DFT results

NbVLi2O6 in Fm-3m, no. 225 by DFT (PBEsol) → calculated band gap 0.56 eV
rocksalt TiN by revPBE → elastic constant C44 162.9 GPa, Poisson's ratio (Hill average) 0.222, longitudinal speed of sound in a polycrystal 9.819 km/s, transverse speed of sound in a polycrystal 5.872 km/s, elastic Debye temperature 906.8 K; vs expt.: C44 163 GPa (cubic), Poisson's ratio 0.25, longitudinal speed of sound 9.4 km/s (Brillouin scattering), transverse speed of sound 5.72 km/s (Brillouin scattering), Debye temperature 650 K
Zn4SeTe3 in R3m, no. 160 by PET-MAD-S 1.6+D3(BJ) (machine-learned potential) → bulk modulus 52 GPa
Zn8Se7Te in R3m, no. 160, -1.5% uniaxial strain along [0001] by PET-OMat-S (machine-learned potential) → energy relative to the unstrained cell 1.506 meV/atom, uniaxial stress, positive in tension -1.329 GPa
NbWMo2S8 in Pmm2, at 6 GPa by TPSS (remark: doubtful) → density of states within about 0.4 eV of the Fermi level 0.230 states/eV per atom
VCdN2 in R-3m, no. 166 by DFT (PBE) → density of states within about 0.2 eV of the Fermi level 0.443 states/eV per atom, mean Fermi velocity 1.990 10⁵ m/s, spin polarisation near the Fermi level 77.38 %, largest spin moment on one atom 0.937 μB
AgCrHfS4 in P2/m by HSE03 → largest spin moment on one atom 3.049 μB
Mo2TiSn2S10 in P-3m1, no. 164 by DFT (r2SCAN) → density of states within about 0.4 eV of the Fermi level 0.330 states/eV per atom
GeSnO2 in P4mm, at 2 GPa by PBEsol+U+D3(BJ) (remark: without LO-TO splitting) → top optical phonon 507 cm-1
Pt3Mg3ZnSn in Pmm2 by DFT-LDA → energy of formation -0.45 eV/atom
NbWO4 in Cmmm, -1.5% uniaxial strain along [100] by DFT (PBEsol) → longest distance from W to its first shell of neighbours 2.039 Å, mean transverse strain 0.314 %
NbZrCN in R3m, no. 160, +2% biaxial strain in the (0001) plane, other dimensions held by DFT (PBE) → density of states within about 0.2 eV of the Fermi level 0.363 states/eV per atom, mean Fermi velocity 6.273 10⁵ m/s, energy relative to the unstrained cell 17.85 meV/atom, mean in-plane stress, positive in tension 11.43 GPa
Si7C4Ge3 in Imm2, +3% biaxial strain in the (001) plane, other dimensions held by GFN1-xTB (tight binding) → calculated band gap 0.00 eV
ZrSiC2 in P63mc, no. 186 by GLLB-SC → hole mass (harmonic mean over directions) 0.376 m_e
cubic perovskite NbNaO3 by GW (G0W0@PBE) → calculated smallest direct gap 3.471 eV; vs expt.: NbNaO3 (Pbcm): smallest direct gap 4.45 eV (295 K, spectroscopic ellipsometry)
Hf3TiN4 in I4/mmm by LAK → density of states within about 0.2 eV of the Fermi level 0.343 states/eV per atom